We ran DFT-HSE06 on a (010)-oriented surface of monoclinic In₃AlN₂As₂ (Cm) (5.5 Å thick) and found that its theoretical minimum vertical band gap is 1.156 eV.
We ran DFT-HSE06 on a (110)-oriented surface of orthorhombic YbCeSe₃ (Cmcm) (3.8 Å thick) and found that its theoretical minimum vertical band gap is 0.820 eV.
We ran rMGGAC on a freestanding sheet of monoclinic AsP (P2/m) (thickness of 2 layers) and found that its theoretical minimum vertical band gap is 1.444 eV. When bulk P0.5As0.5 (alloy, Cmce) is measured, the band gap is 0.26 eV (absorption edge from polarised infrared reflection).
We ran sX-LDA on a (100)-oriented surface of tetragonal RbNaS (P4/nmm) (4.7 Å thick) and found that its theoretical minimum vertical band gap is 1.956 eV.
We ran BEEF-vdW on As2O3 (C2) and found that its theoretical minimum vertical band gap is 4.099 eV. As measured, As2O3 (monoclinic, P21/c) has a band gap of 4.0 eV.
When a freestanding sheet of monoclinic Hf₃S₃Se₂Te (Cm) (1L) is calculated with DFT (LDA) (remark: doubtful: the gap is so narrow that the bands may be crossed or inverted), the theoretical minimum vertical band gap is 0.262 eV.
We ran HSE12s on the (111) surface of Na2PdH6 (Fm-3m) (12.5 Å film) and found that its theoretical minimum vertical band gap is 4.273 eV.
When a (101̄0)-oriented surface of hexagonal CsMgI₃ (cesium magnesium triiodide) (P6₃/mmc) (7.0 Å thick) is calculated with sX-LDA, the theoretical minimum vertical band gap is 4.099 eV. As measured, bulk CsMgI3 (CsNiCl3 type, P63/mmc) has a band gap of 4.8 eV (approximate value).
We ran HSE06@PBE on the (11-20) surface of SrBi2O6 (P-31m) (5.6 Å film) and found that its theoretical minimum vertical band gap is 2.468 eV.
We ran DFT-HSE06 on ScInAlN3 (C2/c) and found that its theoretical minimum vertical band gap is 3.128 eV and its hole effective mass (harmonic mean over directions) is 0.583 m₀.
We ran DFT-HSE06 on the (11-20) surface of Ga4NP2Sb (P3m1) (7.6 Å film) and found that its theoretical minimum vertical band gap is 1.436 eV.
We ran r2SCAN+rVV10 on a freestanding sheet of monoclinic Pb₄O₂SBr₂ (C2/m) (1L) and found that its theoretical minimum vertical band gap is 2.390 eV.
We ran HISS on the (11-20) surface of Sn2Ge3SeTe4 (R3m) (8.7 Å film) and found that its theoretical minimum vertical band gap is 1.352 eV.
When a (010)-oriented surface of orthorhombic SrSiO₃ (strontium metasilicate) (Pna2₁) (16.9 Å thick) is calculated with HSE12s, the theoretical minimum vertical band gap is 5.579 eV.
We ran rVV10 on a sheet of SbAsO3 (P21/c) (3 layers) and found that its theoretical minimum vertical band gap is 3.424 eV.
When tetragonal AgCuHgSiS₄ (I4̄) is calculated with HSEsol, the theoretical minimum vertical band gap is 1.401 eV.
We ran HISS on a (010)-oriented surface of monoclinic Cu₂HfS₃ (P2₁/m) (5.5 Å thick) and found that its theoretical minimum vertical band gap is 1.456 eV.
When the (11-20) surface of AgInSeTe (R3m) (6.7 Å film) is calculated with DFT-HSE06, the theoretical minimum vertical band gap is 1.220 eV.
When the (0001) surface of Ba3RhC3N3 (P63/m) (11.5 Å film) is calculated with DFT-r2SCAN (remark: doubtful: the gap is so narrow that the bands may be crossed or inverted), the theoretical minimum vertical band gap is 0.321 eV.
When a film, in (110) orientation, of La₂Ti₂O₇ (lanthanum dititanate) (thickness ≈ 12 Å, indices referred to the ordered cell, Se substituted for the outermost O) is calculated with DFT-HSE06, the theoretical minimum vertical band gap is 3.929 eV.
When a (110)-oriented surface of orthorhombic La₂OSe₂ (Cmc2₁) (12.0 Å thick) is calculated with DFT-HSE06, the theoretical minimum vertical band gap is 2.497 eV.
We ran DFT-PBEsol on a (110)-oriented surface of tetragonal ZnO (zinc monoxide) (I4cm) (9.0 Å thick) and found that its theoretical minimum vertical band gap is 1.421 eV. In experiments on bulk ZnO (P63mc), the band gap is 3.2 eV (300 K).
We ran DFT-HSE06 on a (010)-oriented surface of monoclinic InGaPSb (Cm) (6.3 Å thick) and found that its theoretical minimum vertical band gap is 1.063 eV.
We ran HSE03 on ScSH (P-6m2) and found that its theoretical minimum vertical band gap is 1.533 eV.
We ran PBEsol+D3 on the (11-20) surface of CaCuSb (P63/mmc) (4.4 Å film) and found that its theoretical minimum vertical band gap is 1.142 eV.
We ran HISS on a (101̄0)-oriented surface of trigonal PbSnS₂ (P3̄m1) (11.9 Å thick) (remark: doubtful: the cells may differ in a second way, such as a distortion that only some of them made, so their differences needn't come from the stated change) and found that its theoretical minimum vertical band gap is 1.539 eV.
We ran HSE12 on a (100)-oriented surface of tetragonal AgHg₂BSe₄ (I4̄) (8.6 Å thick) and found that its theoretical minimum vertical band gap is 1.929 eV.
We ran DFT-PBEsol on the (110) surface of rutile TiO2 (P42/mnm) (13.0 Å film) and found that its theoretical minimum vertical band gap is 2.089 eV. Measurements on bulk TiO2 (rutile, P42/mnm) find a smallest direct gap of 3.2 eV.
We ran HISS on the (311) surface of CaF2 (Fm-3m) (21.2 Å film) and found that its theoretical minimum vertical band gap is 8.588 eV. When bulk CaF2 (Fm-3m) is measured, the smallest direct gap is 12.1 eV (far-UV reflectance).
When the (11-20) surface of BaCeN2 (P63/mmc) (5.5 Å film) is calculated with HISS, the theoretical minimum vertical band gap is 1.157 eV.
We ran DFT-HSE06 on monoclinic LaCuO₃ (P2₁/c) and found that its theoretical minimum vertical band gap is 2.779 eV.
When a (112̄0)-oriented surface of hexagonal Ba₂AgAuAs₂ (P6̄m2) (4.5 Å thick) is calculated with DFT-HSE06, the theoretical minimum vertical band gap is 1.247 eV.